Calculated properties

formula	space group	case	theory	remark	result	lab value
Hf3ZrO8	P-4m2, tetragonal	-2% biaxial strain in the (001) plane	PET-OMat-S (machine-learned potential)	-	energy relative to the unstrained cell 16.30 meV/atom; mean in-plane stress, positive in tension -11.82 GPa	-
Mo4MnFeB4	P4/m, tetragonal	+2% biaxial strain in the (001) plane	SevenNet-0 (machine-learned potential)	-	energy relative to the unstrained cell 7.505 meV/atom; mean in-plane stress, positive in tension 6.059 GPa	-
WTiCN	P2/m, monoclinic	-	DFT (r2SCAN)	-	computed band gap 0.00 eV	-
SrHfO3	Amm2	at 10 GPa	PET-OMAD-S (machine-learned potential)	-	volume 13.0 Å³/atom	-
BiScSeTe2	-	two-dimensional structure	HSE03	-	computed band gap 1.43 eV	-
WNb3S7Se	P3m1, trigonal	-	GFN1-xTB (tight binding)	-	density of states within about 0.4 eV of the Fermi level 0.762 states/eV per atom	-
SnGe3TeSe3	Pm, monoclinic	+2.4% biaxial strain in the (001) plane	GW (G₀W₀@PBE)	-	computed smallest direct gap 1.067 eV	-
Mg5ZnO6	Cmmm	at 7.5 GPa	DFT (PBEsol)	-	volume 9.0 Å³/atom	-
HfSn2GeO8	Pm, monoclinic	-	DFT (PBEsol)	-	volume 13.1 Å³/atom	-
ScVMo2	P2/m, monoclinic	+3% biaxial strain in the (010) plane	DFT (PBEsol)	-	volume 16.0 Å³/atom	-
Ba4SrO5	I4/mmm, tetragonal	-	DFT (PBE)	doubtful	mean electron mass 0.50 m_e	-
GeCSi2O8	C2, monoclinic	-	MS2	-	mean electron mass 0.59 m_e	-
PtIrSi2	Pmn21, orthorhombic	-2% biaxial strain in the (001) plane	DFT (r2SCAN)	-	density of states within about 0.2 eV of the Fermi level 0.119 states/eV per atom	-
PbWO5	Pm	-	DFT (PBEsol)	-	mean electron mass 0.58 m_e	-
NaCoF4	Cmmm	-	MACE-MPA-0 (machine-learned potential)	-	volume 14.2 Å³/atom	-
Cu	-	+2.4% uniaxial strain along [111]	DFT (PBE)	-	volume 12.0 Å³/atom	unstrained Cu (Fm-3m): volume 11.81 Å³/atom (diffraction)
KYZr2O6	P4/mmm, tetragonal	-	MACE-MPA-0 (machine-learned potential)	without LO-TO splitting	top optical phonon 802 cm-1	-
Y2O3	P6/mmm, hexagonal	started as P-62m	GW (G₀W₀@PBE)	-	computed band gap 3.49 eV	Y2O3 (Ia-3): optical gap 5.61 eV (polycrystal, Tauc analysis of the UV absorption edge)
Pb3ZrHf2O9	P4mm	-	rev-vdW-DF2	-	hole mass (harmonic mean over directions) 0.599 m_e	-
InAlPSb	Pmm2, orthorhombic	-3% uniaxial strain along [001]	DFT (PBEsol)	-	volume 26.7 Å³/atom	-
CdHgZnTe3	Cm, monoclinic	-	DFT (PBE)	doubtful: the gap is so narrow that the bands may be inverted	mean electron mass 0.02 m_e	-
Cd4SSeTe2	Pm, monoclinic	at 1 GPa	DFT (PBEsol)	-	volume 30.2 Å³/atom	-
MgScS2I	I-4m2, tetragonal	-	PBE0	-	computed smallest direct gap 3.929 eV	-
WSe2	-	two-dimensional structure	DFT (PBE)	-	mean distance to the nearest neighbour 2.550 Å; height between the outermost atoms 3.361 Å; lattice constant a 3.322 Å; mean distance from the Se site to its 3 nearest neighbours 2.550 Å	-
CoNiGeSi	P21, monoclinic	+1.2% uniaxial strain along [010]	DFT (PBE)	-	density of states within about 0.2 eV of the Fermi level 0.480 states/eV per atom; energy relative to the unstrained cell 0.811 meV/atom; uniaxial stress, positive in tension 1.817 GPa	-
LiOsSn2O6	Fm-3m, cubic	-	DFT (r2SCAN)	-	computed band gap 0.00 eV	-
PtAu	Pm, monoclinic	-	DFT (PBEsol)	-	shortest distance from Au to another atom 2.787 Å	-
Co2RuSi	Fm-3m	-	DFT (PBE)	doubtful: the cell is unstable against strain in DFT	elastic constant C11 168.8 GPa; elastic constant C12 236.5 GPa; elastic constant C44 67.19 GPa	-
MoS2	-	two-dimensional structure	DFT (LDA)	-	computed smallest direct gap 1.858 eV	-
rutile GeO2	-	started as rutile	PBE+D3(BJ)	-	volume 9.6 Å³/atom	volume 9.20 Å³/atom (diffraction)
Cr2PSb	P-6m2, hexagonal	-	DFT (LDA)	not the ground state	net moment 1.19 μB/atom	-
Ge4SSeTe2	C2/m	at 2 GPa	PET-OMat-S (machine-learned potential)	-	volume 23.3 Å³/atom	-